Computed values

PdNiGe2 (space group P21/m, #11)
functional: WC+SOC
electronic DOS in a window of about ±0.2 eV centered on the Fermi energy: 0.373 states/eV per atom

R8 Ge
functional: Tersoff (force field)
elastic stiffness constant C11: 126.5 GPa
elastic stiffness constant C12: 47.95 GPa
elastic stiffness constant C13: 36.87 GPa
elastic stiffness constant C33: 6.38 GPa
elastic stiffness constant C44: 26.03 GPa

TiSiC2 (space group P3m1), +1.5% biaxial strain in the (0001) plane
functional: RPBE
remark: doubtful
me*: 0.26 m₀

ordered Ga0.5Al0.5As0.5Sb0.5 (space group R3m, #160), +2% isotropic strain within the (0001) plane
functional: DFT (PBE)
remark: doubtful: the k-mesh, or the interpolation on it, may be too coarse; without LO-TO splitting
ω_max(Γ): 333 1/cm

Fe2CoPd (space group P4/mmm), -4.5% biaxial strain in the (001) plane
functional: DFT (PBE)
lattice strain perpendicular to the (001) planes: 6.551 %

Pb4TeSe3 (space group Pm-3m)
functional: GFN1-xTB (tight binding)
remark: without LO-TO splitting
ω_max(Γ): 111 1/cm

hexagonal NiSe (space group P63/mmc, #194)
functional: rev-vdW-DF2
average volume per atom: 15.3 Å3/atom
experimental value: volume 15.51 Å³/atom (diffraction)

In2GaBAs4 (space group I-4, #82), -2% isotropic strain within the (100) plane
functional: DFT (PBEsol)
orientationally averaged effective hole mass (harmonic average): 0.085 m₀
energy difference ΔE with respect to the unstrained lattice: 7.003 meV atom⁻¹
mean biaxial stress (tension positive): -2.465 GPa

6R-TaSe2, R3m configuration 2 prior to optimization
functional: r2SCAN+rVV10
remark: doubtful: it includes the strain energy of another functional's geometry
ΔHf: -0.91 eV/atom

MnTiO2Br2, sheet
functional: RPBE
magnetic moment: 0.83 μB/atom

InAl2NP2 (space group I-4m2, #119)
functional: DFT (PBE)
a: 3.762 Å
unit cell dimension c: 15.39 Å
mass per unit volume: 3.732 g/cm^3
mean nearest-neighbour (NN) spacing: 2.220 Å

ordered LiAl0.25Ga0.75O2 (space group P1, #1), +2.4% biaxial (001) strain at constant perpendicular cell length
functional: DFT (PBEsol)
computed band gap Eg: 3.52 eV

ordered Sr0.5Ba0.5Ag2O2 (space group C2, #5), same cell size and shape as SrAg4PbO4
functional: r2SCAN+rVV10
computed band gap Eg: 1.78 eV

ordered Mg2Ge0.5Si0.5O4 (space group F-43m, #216)
functional: DFT (PBEsol)
average volume per atom: 9.7 Å3/atom

m-ZrO2
functional: HSE06@PBE
computed band gap Eg: 5.54 eV
experimental value: band gap 5.5 eV

NaNdS2 (space group R-3m, #166), +1% isotropic strain within the (0001) plane
functional: r2SCAN0+D4
computed band gap Eg: 4.18 eV